formula & symmetry & functional & atomic volume [Å^3/atom] & measured \\
\hline
ordered Si0.125Ge0.875 & #215 & PET-OMAD-S (machine-learned potential) & 22 & - \\
ordered Sb2Se1.5Te1.5 & #12 & PBE & 32 & - \\
ScTaO4 (scandium tantalum oxide) & #7 & PBE & 11 & - \\
ordered Ta0.75Nb0.25W & #47 & LDA & 16 & - \\
InGa2Al3N6 (indium gallium aluminum nitride) & #8 & PBE & 12 & - \\
SnSb & P4/mmm & PET-OMat-S (machine-learned potential) & 30 & SnSb (Fm-3m): volume = 28.79 Å³/atom (diffraction) \\
Co-Cu compound CoCu & #166 & PBE & 11 & - \\
InGa3P4 & Cm & GFN1-xTB (tight binding) & 23 & - \\
MgLaAuAl & F-43m & PBE & 23 & - \\
ordered Ga0.5Al0.5Sb & #156 & PBE & 30 & - \\
ordered Zr0.5Hf0.5O2 & #119 & PBE & 14 & - \\
double perovskite Cs2F6NaSc & - & LDA & 16 & - \\
ordered Mg0.75Cd0.25Cu2 & #115 & r2SCAN & 14 & - \\
Al6O (aluminum oxide) & #166 & PBEsol & 21 & - \\
As3Ga3In2N2 & #44 & PBE & 20 & - \\
AlFe2O4 spinel & - & PBEsol & 10 & - \\
TiNbO4 (titanium niobium oxide) & #113 & PBEsol & 11 & - \\
V2WC3 (vanadium tungsten carbide) & #190 & PBEsol & 10 & - \\
Sr3CrN3 & P63/m & PBE & 20 & - \\
Nb2GeSe & Imm2 & WC & 18 & - \\
Sb2Te3 & Pnma & PBE+D3(BJ) & 32 & Sb2Te3 (R-3m): volume = 31.97 Å³/atom (302 K, diffraction) \\
rutile HfO2 & - & LDA & 12 & HfO2 (P21/c): volume = 11.53 Å³/atom (diffraction) \\
ordered Zn0.25Cd0.75S0.375Se0.625 & #8 & PBE & 27 & - \\
BiBrCdO2 & #11 & revPBE & 23 & - \\
Janus SnSSe & P3m1 & PBE+D3(BJ) & 24 & - \\
GeN2OSi & #4 & r2SCAN & 13 & - \\
C54-Si2Ti & - & PBE & 14 & volume = 14.14 Å³/atom (diffraction) \\
Sc2InAl3N6 (scandium indium aluminum nitride) & #157 & PBEsol & 12 & - \\
rhombohedral Sb & #166 & PET-MAD-S 1.6 (machine-learned potential) & 32 & volume = 30.20 Å³/atom (diffraction) \\
Rb2Cd8AsP5 & P2/m & SevenNet-l3i5 (machine-learned potential) & 27 & - \\
CRuS & #31 & PBE & 12 & - \\
stishovite (O2Si) & #136 & PBEsol & 8 & volume = 7.79 Å³/atom (diffraction) \\